monoclinic Ge$_{2}$SnSi$_{5}$ in #8 by GFN1-xTB (tight binding) -> average volume per atom 24.8 Å^3/atom
monoclinic CsHF in #12, +0.75% [100] uniaxial strain by vdW-DF3-opt1 -> average volume per atom 21.7 Å^3/atom
hexagonal TiClI$_{3}$ in #186, pressurized to 1.5 GPa by HSE06+D3 -> average volume per atom 37.3 Å^3/atom
rhombohedral NiTe in #166 by rVV10 -> average volume per atom 20.9 Å^3/atom; vs expt.: NiTe (P63/mmc): volume 18.45 Å³/atom (diffraction)
K3Tl2InI6 in Cm by DFT (PBEsol) -> average volume per atom 42.2 Å^3/atom
cubic CaMgSn in #216 by PET-OMAD-S (machine-learned potential) -> average volume per atom 29.5 Å^3/atom; vs expt.: CaMgSn (Pnma): volume 26.68 Å³/atom (diffraction)
Hg3SSeTe in Cm by DFT-LDA -> average volume per atom 28.7 Å^3/atom
GaAl6As7 in R3m by PET-OMat-S (machine-learned potential) -> average volume per atom 23.6 Å^3/atom
rhombohedral W$_{2}$N in #166, pressurized to 8 GPa by WC -> average volume per atom 11.8 Å^3/atom
tetragonal Na$_{2}$CdSnS$_{4}$ in #82 by r2SCAN meta-GGA -> average volume per atom 26.7 Å^3/atom
monoclinic Sr$_{2}$TiPbO$_{6}$ in #12 by SOGGA -> average volume per atom 13.1 Å^3/atom
tetragonal ZrAuAg in #107 by r2SCAN+SOC -> average volume per atom 18.7 Å^3/atom
Rb2Na2ZrS3Se in P1 by vdW-DF3-opt1 -> average volume per atom 33.7 Å^3/atom
elpasolite Cs$_{2}$KScCl$_{6}$ in #225 by DFT (PBEsol) -> average volume per atom 31.6 Å^3/atom
orthorhombic HgMg$_{3}$Te$_{4}$ in #38 by r2SCAN+D4 -> average volume per atom 33.8 Å^3/atom
BiNbO4 in I41/amd by r2SCAN meta-GGA -> average volume per atom 15.7 Å^3/atom; vs expt.: BiNbO4 (P-1): volume 13.55 Å³/atom (diffraction)
rhombohedral FeRu$_{2}$Al in #166 by DFT (PBEsol) -> average volume per atom 12.8 Å^3/atom
tetragonal Al$_{2}$Se$_{5}$ in #87 by r2SCAN meta-GGA -> average volume per atom 25.2 Å^3/atom
tetragonal LaCuAlSi$_{2}$ in #119 by r2SCAN meta-GGA -> average volume per atom 18.1 Å^3/atom
trigonal LiGaTe$_{2}$ in #156 by rVV10 -> average volume per atom 27.0 Å^3/atom
Y2ScNiCu2Al3 in Amm2 by vdW-DF3-opt2 -> average volume per atom 17.7 Å^3/atom
monoclinic LaAuS$_{2}$ in #11, +2.4% [100] uniaxial strain by DFT (PBEsol) -> average volume per atom 30.6 Å^3/atom
LaTaN2O in Pmc21 by DFT (PBEsol) -> average volume per atom 13.1 Å^3/atom
tetragonal MnFeAl$_{2}$ in #123 by DFT (PBEsol) -> average volume per atom 12.0 Å^3/atom
ScRh3B2 in P6/mmm by HSE06 hybrid DFT -> average volume per atom 12.4 Å^3/atom
hexagonal Ni$_{3}$InSn$_{2}$ in #191 by r2SCAN meta-GGA -> average volume per atom 17.0 Å^3/atom
Ba2AlBiO6 in Fm-3m by HSEsol -> average volume per atom 12.9 Å^3/atom
monoclinic Pb$_{3}$Sn$_{3}$Se$_{2}$Te$_{4}$ in #12, (010) biaxial strain, ε = -3% by r2SCAN meta-GGA -> average volume per atom 30.6 Å^3/atom
orthorhombic MoCrB$_{2}$ in #38 by HSE06 hybrid DFT -> average volume per atom 9.2 Å^3/atom
rhombohedral AgYTe$_{2}$ in #160 by HSE06+D3(BJ) -> average volume per atom 33.4 Å^3/atom
rhombohedral MoGeO$_{2}$ in #166, -2% [11-20] uniaxial strain by SevenNet-0 (machine-learned potential) -> average volume per atom 13.7 Å^3/atom
CaNiSn in P4/nmm by DFT (PBEsol) -> average volume per atom 21.8 Å^3/atom